According to PET-MAD-S 1.6 (machine-learned potential), WV₂SiGe₅ (P1) has a volume of 14.2 Å³ per atom.
According to DFT (r2SCAN), SbAgSe₂ (R3̄m) has a volume of 23.8 Å³ per atom.
According to r²SCAN+rVV10, C5H4N2Se2 (P21/m) (+2% biaxial strain in the (010) plane) has a volume of 12.1 Å³ per atom.
At the MACE-MPA-0 (machine-learned potential) level, ordered Sn₀.₅Si₀.₅O₂ (R3m) (remark: doubtful: the cells may differ in a second way, such as a distortion that only some of them made, so their differences needn't come from the stated change) shows a volume of 19.0 Å³ per atom.
At the rVV10 level, Mo₃VS₇Se (Cm) (-3% axial strain in the [001] direction) shows a volume of 18.3 Å³ per atom.
At the SevenNet-l3i5 (machine-learned potential) level, IrRu3 (Pm-3m) shows a volume of 14.2 Å³ per atom.
At the hybrid DFT (HSE06) level, FeTa₆Sb₂ (P6̄2m) shows a volume of 17.8 Å³ per atom.
According to MACE-MPA-0 (machine-learned potential), InGa₂AgSc₄ (R3̄m) (pressure: 16 GPa) has a volume of 17.3 Å³ per atom.
At the r²SCAN+D3(BJ) level, C5H12O4 (I-4) (at 8 GPa) shows a volume of 6.0 Å³ per atom. Measurements on C5H12O4 (I-4) at ambient pressure find a volume of 7.49 Å³/atom (15 K, diffraction).
According to SevenNet-0 (machine-learned potential), BiZrEr (P4/nmm) (pressure: 3 GPa) has a volume of 25.5 Å³ per atom.
According to DFT (r2SCAN), Cu₈PtFe₂ (C2/m) has a volume of 12.0 Å³ per atom.
At the MACE-MPA-0 (machine-learned potential) level, ZnWN2 (P63mc) (at 20 GPa) shows a volume of 10.0 Å³ per atom.